With DFT-HSE06, we obtain for Mg3HgO4 in P-6m2 a calculated electronic band gap of 1.12 eV. With DFT-HSE06, we obtain for KGaGeSe4 in I-4 a calculated electronic band gap of 3.09 eV. Measurements on KGaGeSe4 (monoclinic) find a band gap of 2.32 eV. Calculations on scheelite-type calcium tungstate (at p = 12 GPa) with DFT-HSE06 yield a calculated electronic band gap of 5.76 eV. With HSE12s+SOC, we obtain for ZrNiZnAl in P-3m1 (fixed ZrNiAuAl cell) a calculated electronic band gap of 0.00 eV. With HSE06+D3(BJ), we obtain for HfTeSe in C2/m (-0.75% isotropic strain within the (100) plane) (remark: doubtful) a calculated electronic band gap of 0.25 eV. Calculations on La3Cd2 in I4/mmm with HISS yield a calculated electronic band gap of 0.00 eV. Calculations on NiPt2Cu2Ga in P2/m with optB86b-vdW yield a calculated electronic band gap of 0.00 eV. With DFT-HSE06, we obtain for Sc2Co3Ir3B4 in Cmmm (remark: doubtful: it relaxed to a cell whose proportions differ from the given one's by over 8%) a calculated electronic band gap of 0.00 eV. With r²SCAN+rVV10, we obtain for SrAlPd2Ga in I-4m2 (fixed SrMgPd2Ga cell) a calculated electronic band gap of 0.00 eV. With DFT-HSE06, we obtain for LiZrPdAl in F-43m a calculated electronic band gap of 1.09 eV. With DFT-HSE06, we obtain for Au2Al2SeS3 in Cm a calculated electronic band gap of 3.02 eV. Calculations on InAl2P3 in I-4m2 (at 4 GPa) with DFT-PBEsol yield a calculated electronic band gap of 1.37 eV. Calculations on YCd2PO6 in R-3 with DD-r²SCANH yield a calculated electronic band gap of 4.59 eV. With r²SCAN+D3(BJ), we obtain for Cs2H2SSe in Pm a calculated electronic band gap of 3.35 eV. Calculations on Ca3CoC4 in C2/m with HSEsol yield a calculated electronic band gap of 0.00 eV. Calculations on Al5As2Bi3 in R3m (fixed Al5As2Sb3 cell) with DFT-HSE06 yield a calculated electronic band gap of 0.57 eV. Calculations on CoPdAgIn in Pmmm (+1.5% [001]/[010] shear strain) with DFT-r2SCAN yield a calculated electronic band gap of 0.00 eV. Calculations on Mg2CdZnO4 in R3m (uniaxial strain ε = +1% along [0001]) with LDA (VWN) yield a calculated electronic band gap of 1.42 eV. Calculations on Lu2PdPtP2 in Cm with optB88-vdW yield a calculated electronic band gap of 0.00 eV. Calculations on BaTa2O6 in P-31m with MN12-L yield a calculated electronic band gap of 5.03 eV. When BaTa2O6 (orthorhombic) is measured, the band gap is 4.1 eV. With DFT-HSE06, we obtain for spinel zinc gallate in Fd-3m (at p = 3 GPa) a calculated electronic band gap of 4.47 eV. Calculations on Na2SrSbH in P4/mmm (fixed Na2CaSbH cell) with DFT-HSE06 yield a calculated electronic band gap of 0.73 eV. Calculations on Zr3VCN in Imm2 with DFT-r2SCAN yield a calculated electronic band gap of 0.00 eV. With TASK, we obtain for GeSi5 in P3m1 (at 1 GPa) a calculated electronic band gap of 0.99 eV. With DFT-PBEsol, we obtain for LaPO4 in I41/a (on the lattice of LaAsO4) (remark: doubtful: two programs disagree under PBEsol) a calculated electronic band gap of 3.97 eV. In experiments on unstrained LaPO4 (P21/c), the band gap is 8.7 eV. Calculations on Sn2ZnO3 in P21/m with optB86b-vdW yield a calculated electronic band gap of 1.84 eV. Calculations on CuNbO3 in C2/m (+2.4% isotropic strain within the (001) plane) with DFT-r2SCAN yield a calculated electronic band gap of 1.14 eV. In the lab, unstrained CuNbO3 (C2/m) shows a band gap of 1.89 eV (powder, diffuse reflectance). Calculations on rutile germanium dioxide (uniaxial strain ε = +1% along [001]) with DFT-HSE06 yield a calculated electronic band gap of 3.58 eV. In experiments on unstrained GeO2 (rutile, P42/mnm), the band gap is 4.68 eV. With DFT-HSE06, we obtain for BaLaAuGa in F-43m a calculated electronic band gap of 0.00 eV. With r²SCANh, we obtain for Pb3SSe2 in C2/c (remark: doubtful) a calculated electronic band gap of 0.86 eV. Calculations on magnesium silicide (Mg2Si) in Fm-3m (+1% isotropic strain within the (111) plane) with r²SCAN0 yield a calculated electronic band gap of 1.30 eV. In experiments on unstrained Mg2Si (Fm-3m), the band gap is 0.8 eV (approximate value). Calculations on CsInSe2 in I-4m2 (on the lattice of CsInTe2) with DFT-HSE06 yield a calculated electronic band gap of 1.35 eV. Measurements on unstrained CsInSe2 (phase not stated) find a band gap of 2.81 eV.